Computed values

MACE-MPA-0 (machine-learned potential) run on ordered Ga0.5Al0.5Sb (Cm) finished: polycrystalline shear modulus in the Voigt-Reuss-Hill approximation = 25.66 GPa, VRH Young's modulus = 65.93 GPa, νH = 0.285, empirically estimated Vickers hardness = 3.875 GPa, speed of sound (longitudinal, polycrystalline) = 4.243 km/s, transverse elastic wave velocity in the polycrystal = 2.328 km/s; vs experimental value: Ga0.5Al0.5Sb (alloy, F-43m): Knoop hardness 335 kgf/mm² (polycrystal)
rev-vdW-DF2 run on SrSnCO (P3m1) finished: minimum optical phonon frequency ω_min at the Γ point (imaginary modes negative) = 80.74 cm^-1
PET-OMat-S (machine-learned potential) run on CsGeI2Br (Fmmm) finished: volume = 41.0 A^3/atom
HSE06@PBE run on Sn2Ge2SSe3 (Pm), +1.8% shear strain between [010] and [001] finished: computed smallest direct gap = 1.385 eV
HSE06@PBE run on BaSrHf2O6 (P4/mmm), P4/mmm order with 33% unlike pairs finished: computed Eg = 5.44 eV
GGA-PBE run on calcium zirconium oxide (CaZrO3) (Cm) (remark: doubtful) finished: hole effective mass (harmonic mean over directions) = 2.987 m_0
GGA-PBEsol run on zinc-blende BeTe finished: polycrystalline shear modulus in the Voigt-Reuss-Hill approximation = 40.69 GPa, VRH Young's modulus = 99.66 GPa, single-crystal elastic constant C11 = 99.93 GPa, single-crystal elastic constant C12 = 40.50 GPa, single-crystal elastic constant C44 = 50.23 GPa; vs experimental value: BeTe (F-43m): C11 89 GPa (film, Raman frequencies of folded acoustic phonons)
GGA-PBE run on In6P3As2Sb (P3m1) finished: formation enthalpy = -0.18 eV per atom